Within PBEsol, monoclinic FeCoB2 (iron cobalt boride) (P2_1/m) (biaxial ε_∥ = -1%, (100) plane) is found to have a cell length a of 3.958 Å, a unit-cell edge length b of 2.972 Å, a c-axis lattice parameter of 5.130 Å, a mass per unit volume of 7.505 g/cm³, an average nearest-neighbor distance of 1.945 Å and a smallest first-neighbour distance of cobalt of 2.079 Å.
MgPb4Se3Te2 (Cm) was studied in SevenNet-l3i5 (machine-learned potential) (remark: without LO-TO splitting), where its highest phonon wavenumber at q = 0 (without LO–TO splitting) equals 200 cm⁻¹.
Within PBE0@PBE, AgAuClI (Pmm2) is found to have a calculated minimum direct band gap of 1.713 eV.
monoclinic SnPtS4 (tin platinum sulfide) (P2/m) (biaxial ε_∥ = -2%, (100) plane) was studied in PBE+D3(BJ), where its strain energy equals 9.166 meV per atom and its mean in-plane stress (negative in compression) equals -3.672 GPa.
cubic intermetallic Ni3Fe (Fm-3m) was studied in LDA, where its magnetic moment per atom equals 1.08 μB/atom. Experiment gives Ni3Fe (Cu3Au type, Pm-3m) a saturation moment per atom of 1.2 μB (ordered, approximate).
Within SevenNet-0 (machine-learned potential), tetragonal CoNi2Ge6 (cobalt nickel germanide) (I4/mmm) is found to have a modulus of rigidity (Hill average) of 18.11 GPa, a VRH Young's modulus of 51.35 GPa, a C11 of 128.7 GPa, a C12 of 91.40 GPa, a C13 of 92.83 GPa and a C33 of 127.0 GPa.
Within GW (G0W0@PBE), rock-salt GeSe (remark: doubtful: the gap is so narrow that the bands may be crossed or inverted) is found to have a calculated band-gap energy of 0.11 eV. As measured, GeSe (Pnma) has a band gap of 1.13 eV (single crystal, room-temperature absorption).
cubic PdTe2 (palladium telluride) (Pa-3) was studied in PET-MAD-S 1.6 (machine-learned potential), where its volume equals 25.3 Å³/atom. Experiment gives PdTe2 (P-3m1) a volume of 23.90 Å³/atom (113 K, diffraction).
Within PBEsol, Ga3AlAs4 (Pm) (+2% biaxial strain in the (001) plane) is found to have a cell length a of 7.079 Å, a unit-cell edge length b of 4.095 Å, a c-axis lattice parameter of 13.10 Å, a mass per unit volume of 4.688 g/cm³, an average nearest-neighbor distance of 2.476 Å and a smallest first-neighbour distance of arsenic of 2.472 Å.
monoclinic AlB7N8 (Cm) ((001) biaxial strain, ε_∥ = +3%, ε_⊥ = 0) was studied in GFN1-xTB (tight binding), where its strain energy equals 28.62 meV per atom and its mean in-plane stress (negative in compression) equals 21.94 GPa.
Within WC, wurtzite BP (P63mc) (at 7.5 GPa) is found to have a volume of 11.3 Å³/atom. Experimentally, BP (F-43m) at ambient pressure has a volume of 11.68 Å³/atom (diffraction).
Within MACE-MPA-0 (machine-learned potential), hexagonal Y2CoMnO6 (yttrium cobalt manganese oxide) (P-6m2) (remark: without LO-TO splitting) is found to have a highest phonon wavenumber at q = 0 (without LO–TO splitting) of 732 cm⁻¹. In experiments on Y2CoMnO6 (P21/c), the highest zone-centre phonon is 634 cm⁻¹ (polycrystal, 10 K, Raman).
cubic intermetallic MnCuPtGa (F-43m) was studied in PET-OMat-S (machine-learned potential) (remark: without LO-TO splitting), where its highest phonon wavenumber at q = 0 (without LO–TO splitting) equals 206 cm⁻¹.
tetragonal La2PbSnO6 (lanthanum lead tin oxide) (P4/mmm) was studied in MACE-MPA-0 (machine-learned potential), where its volume equals 15.6 Å³/atom.
trigonal YAl2N3 (yttrium aluminum nitride) (P-3m1) was studied in PBE, where its static dielectric constant κ equals 38.9.
Within PBEsol, beta-MoSi2 (biaxial ε_∥ = +2.4%, (0001) plane) is found to have a cell length a of 4.690 Å, a c-axis lattice parameter of 6.486 Å, a mass per unit volume of 6.134 g/cm³, an average nearest-neighbor distance of 2.545 Å, a smallest first-neighbour distance of silicon of 2.539 Å and a distance from silicon to the furthest atom in its first coordination sphere of 2.730 Å. In experiments on unstrained MoSi2 (C40, P6222), a = 4.613 Å. In experiments on unstrained MoSi2 (β, CrSi2 type, P6222), the density is 6.32 g/cm³.